When C8H10N2O3 (Cc) (under 4 GPa pressure) is calculated with rVV10, the mean atomic volume is 7.8 A^3/atom. In the lab, C8H10N2O3 (Cc) at ambient pressure shows a volume of 10.17 Å³/atom (223 K, diffraction).

We ran HSE on titanium(II) selenide (Pnma) and found that its DOS near E_F (about ±0.2 eV) is 0.273 states/eV per atom.

When C6H6N2O2Te (P-1) is calculated with r2SCAN+rVV10, the formation enthalpy is -0.12 eV/atom.

When wurtzite cadmium(II) telluride (P6_3mc) ((10-10) biaxial strain, ε = -0.8%) is calculated with MACE-MPA-0+D3(BJ) (machine-learned potential), the strain energy is 0.675 meV per atom and the average in-plane stress (tensile positive) is -0.382 GPa.

When D022 VPt3 (I4/mmm) is calculated with LDA, the magnetization M is 0.12 Bohr magnetons per atom. Measurements on it find a saturation moment per atom of 0.025 μB (4.2 K, high-field magnetization to 150 kOe).

When Ni7VGe2 (I4/mmm) (under 2 GPa pressure) is calculated with r²SCAN, the calculated electronic band gap is 0.00 eV.

When dicalcium ruthenate (Cmce) (under 4 GPa pressure) is calculated with HSE, the largest single-site spin moment (m_max) is 1.511 μB. Experiment gives Ca2RuO4 (Pbca) an ordered moment of 1.3 μB (for Ru, by neutron diffraction, on a powder).

We ran HISS on Nb2CSb MAX phase and found that its mean atomic volume is 15.5 A^3/atom.

When In3CuSb2S2 (P-4m2) is calculated with SG4, the mean atomic volume is 26.9 A^3/atom.

We ran LDA on Al4CuCo2Mo (R-3m) and found that its DOS near E_F (about ±0.2 eV) is 0.788 states/eV per atom.

We ran PBEsol+D3 on Tl2Ba2O5 (Ima2) (remark: doubtful: it includes the strain energy of another functional's geometry) and found that its formation enthalpy is -1.77 eV/atom.

We ran r²SCAN on layered perovskite strontium pyroniobate (Cmc2_1) (ε_[001] = -0.8%, uniaxial) and found that its electron band mass is 1.03 m0.

We ran r2SCAN+rVV10 on In2Cu2NiAgZr2 (P-4m2) and found that its formation enthalpy is -0.30 eV/atom.

When wolframite indium orthoniobate (ε_[100] = +1.6%, uniaxial) is calculated with r²SCAN, the mean atomic volume is 12.2 A^3/atom. Measurements on unstrained InNbO4 (P2/c) find a volume of 11.96 Å³/atom (diffraction).

When As4N6O (Pnnm) is calculated with r²SCAN, the electron band mass is 0.34 m0.

When MnV2 (I4/mmm) is calculated with LDA, the DOS near E_F (about ±0.2 eV) is 0.470 states/eV per atom and the average Fermi velocity is 5.520 10⁵ m/s.